## PbSn3Te4 (space group Cmmm)
DFT-PBEsol results
remark: doubtful: differences from other cells or methods may come from unequal k-meshes, smearings or other settings
VRH shear modulus G: 29.11 GPa
aggregate Young's modulus Y (VRH): 72.22 GPa

## Cs2RuCl2Br4 (space group I4/mmm), neutral Ru vacancy (V_Ru), 36-atom cell, from the pure elements
PET-OMat-S (machine-learned potential) results
formation enthalpy: 4.19 eV

## Mn4Cr3Ru (space group Pmmm)
DFT (r2SCAN) results
remark: doubtful
formation energy per atom: -0.09 eV/atom

## KOsOCl4 (space group C2/m)
r2SCAN+D3(BJ) results
DOS near EF (about ±0.2 eV): 0.541 states/eV per atom
spin polarization near the Fermi level: -69.79 %

## In2BiSbTe4 (space group P2/m), neutral In vacancy (V_In) (site 2 of 2), 32-atom cell, from the pure elements
PET-OMAD-S (machine-learned potential) results
formation enthalpy: 0.19 eV

## Ba2SnTe3 (space group P-3m1)
DFT (r2SCAN) results
remark: doubtful
hole effective mass mh* harmonically averaged over directions: 0.751 mₑ

## Ca5Mg (space group P-62m), neutral Mg vacancy (V_Mg), 36-atom cell
DFT (r2SCAN) results
DOS near EF (about ±0.4 eV): 1.068 states/eV per atom

## La6In2N (space group Fm-3m), C substitutional on N (C_N), 1 in 4
SCAN+rVV10 results
DOS near EF (about ±0.4 eV): 0.904 states/eV per atom

## Sc2FeAu (space group P4/mmm)
rev-vdW-DF2 results
DOS near EF (about ±0.4 eV): 0.625 states/eV per atom

## FrLiHgS2 (space group I-4m2), In substitutional on Hg (In_Hg), 11.1% In
DFT-PBEsol results
calculated largest energy gap near the Fermi level: 1.087 eV
calculated HOMO-LUMO gap: 0.000 eV

## AlB2-type TbB2
LDA+U results
DOS near EF (about ±0.2 eV): 0.402 states/eV per atom
mean Fermi speed: 5.422 10⁵ m/s
spin polarization near the Fermi level: -17.82 %
maximum site-projected spin moment: 6.031 Bohr magnetons
experiment: ordered moment = 8.3 μB (for Tb, 5 K, neutron powder diffraction)

## Hf3Co4Ge2Si2 (space group Immm)
PET-OMat-S (machine-learned potential) results
VRH shear modulus G: 104.0 GPa
aggregate Young's modulus Y (VRH): 259.9 GPa
Γ-point frequency of the computational cell's topmost phonon branch: 418.2 cm⁻¹
Hill-averaged Poisson ratio: 0.250
polycrystalline longitudinal sound velocity: 5.514 km/s
transverse elastic wave velocity in the polycrystal: 3.183 km/s

## Sr2Cu4GaSn3 (space group P-4m2), neutral Xe interstitial (Xe_i), 30-atom cell
DFT (r2SCAN) results
maximum atomic displacement in the host lattice: 2.481 Å

## Ta3Mo (space group Fm-3m), neutral Ta vacancy (V_Ta) (next to 8 Ta), 32-atom cell, Ta-rich
PET-MAD-S 1.6 (machine-learned potential) results
formation enthalpy: 2.18 eV

## Hf6N5 (space group C2/m)
SOGGA results
calculated electronic band gap: 0.00 eV

## SnGeBi4Se8 (space group Cm), isolated sheet, 1 layer
r2SCAN+D3(BJ) results
mean distance to the closest neighbouring atom: 2.816 Å
separation of the outermost nuclei along the surface normal: 10.89 Å
cell length a: 4.084 Å
lattice constant b: 7.072 Å